First-principles data

BN [F-43m] (+0.5% biaxial strain in the (111) plane) was studied in r2SCAN meta-GGA, where its volume equals 6.0 A^3/atom. As measured, unstrained BN (F-43m) has a volume of 5.91 Å³/atom (diffraction).
Within vdW-DF3-opt1, orthorhombic RuB2 (-0.5% biaxial strain in the (100) plane) is found to have a volume of 8.9 A^3/atom. In the lab, unstrained RuB2 (Pmmn) shows a volume of 8.97 Å³/atom (diffraction).
LiSr2AgO4 [P4/mmm] (+1.5% uniaxial strain along [001]) was studied in r2SCAN meta-GGA, where its volume equals 14.0 A^3/atom.
Within DFT (PBEsol), CGe2Si7 [R3m] is found to have a volume of 18.6 A^3/atom.
ordered Cd0.25Hg0.75O [Pm] (+1% biaxial strain in the (010) plane) was studied in PET-MAD-S 1.6+D3(BJ) (machine-learned potential), where its volume equals 15.3 A^3/atom.
Sc3Sb2Se [Immm] (-1.2% uniaxial strain along [100]) was studied in PET-OMAD-S (machine-learned potential), where its volume equals 22.7 A^3/atom.
Within r2SCAN meta-GGA, Ti2PtSi2 [Immm] is found to have a volume of 14.9 A^3/atom.
Ti3S [Cmcm] was studied in MACE-MPA-0 (machine-learned potential), where its volume equals 15.3 A^3/atom.
Within PET-OMat-S (machine-learned potential), ordered PbSe0.5Te0.5 [I-42d] is found to have a volume of 44.9 A^3/atom.
Within r2SCAN meta-GGA, Au3InSnBi [R3] is found to have a volume of 23.4 A^3/atom.
Within DFT (PBEsol), ordered LaRuGe0.5Si0.5 [P4mm] is found to have a volume of 21.1 A^3/atom.
IrGe2 [I4/mcm] was studied in MS-PBEl, where its volume equals 15.6 A^3/atom.
Rh2O3(II)-type Ga2O3 (-1% uniaxial strain along [001]) was studied in HSE06 hybrid DFT, where its volume equals 9.3 A^3/atom. Experiment gives unstrained Ga2O3 (C2/m) a volume of 10.44 Å³/atom (273 K, diffraction).
ordered Hg0.4Mg0.6S0.4Te0.6 [Imm2] was studied in DFT (PBEsol), where its volume equals 29.2 A^3/atom.
Ba2BiTaO6 [C2/m] was studied in r2SCAN meta-GGA, where its volume equals 15.8 A^3/atom.
Within PET-MAD-S 1.6 (machine-learned potential), AuAl [P4/nmm] is found to have a volume of 16.9 A^3/atom.
LuScIn4S8 [C2/m] was studied in HSE06 hybrid DFT, where its volume equals 24.0 A^3/atom.
Within MACE-MPA-0 (machine-learned potential), ordered NaCd0.5Zn1.5Al0.5Ga0.5S4 [P1] is found to have a volume of 22.7 A^3/atom.
Within HSE06 hybrid DFT, ordered WIn0.5Ga0.5O4 [Imm2] (at 4.5 GPa) is found to have a volume of 11.0 A^3/atom.
K2ZnTe2 [Ibam] was studied in r2SCAN meta-GGA, where its volume equals 35.7 A^3/atom.
K2Te [P4/nmm] was studied in PBEsol+D3, where its volume equals 39.5 A^3/atom. As measured, K2Te (Fm-3m) has a volume of 45.15 Å³/atom (diffraction).
NbCu [P4/mmm] was studied in PET-OMat-S (machine-learned potential), where its volume equals 15.2 A^3/atom.
Within r²SCAN+rVV10, HfCo2Au [P4/mmm] is found to have a volume of 14.0 A^3/atom.
Within PET-OMat-S (machine-learned potential), TiAu5 [P-62m] is found to have a volume of 17.5 A^3/atom.
Within optPBE-vdW, AgIn2PSe2 [I-4m2] (-1% biaxial strain in the (001) plane) is found to have a volume of 28.3 A^3/atom.
Within DFT (PBEsol), ordered Ta0.75Nb0.25As [C2] is found to have a volume of 17.1 A^3/atom.
Hf2ZrNbN4 [P-6m2] was studied in r²SCAN+D3(BJ)-ATM+SOC, where its volume equals 11.4 A^3/atom.
Within SevenNet-0 (machine-learned potential), SrMnCoAs2 [F222] is found to have a volume of 19.0 A^3/atom.
Within DFT-LDA, InSb3N2As2 [P3m1] (remark: doubtful: it relaxed to a cell whose proportions differ from the given one's by over 8%) is found to have a volume of 23.6 A^3/atom.
TeSe2 [C2] was studied in r²SCAN+D3(BJ), where its volume equals 28.9 A^3/atom.
Within PET-OMat-S+D3(BJ) (machine-learned potential), Mg3Zn3S2Te4 [P1] is found to have a volume of 26.9 A^3/atom.
Cu2ZnSnSe4 [I-42m] (+2% biaxial strain in the (110) plane) was studied in GAM, where its volume equals 26.2 A^3/atom. In experiments on unstrained Cu2ZnSnSe4 (I-42m), the volume is 22.93 Å³/atom (diffraction).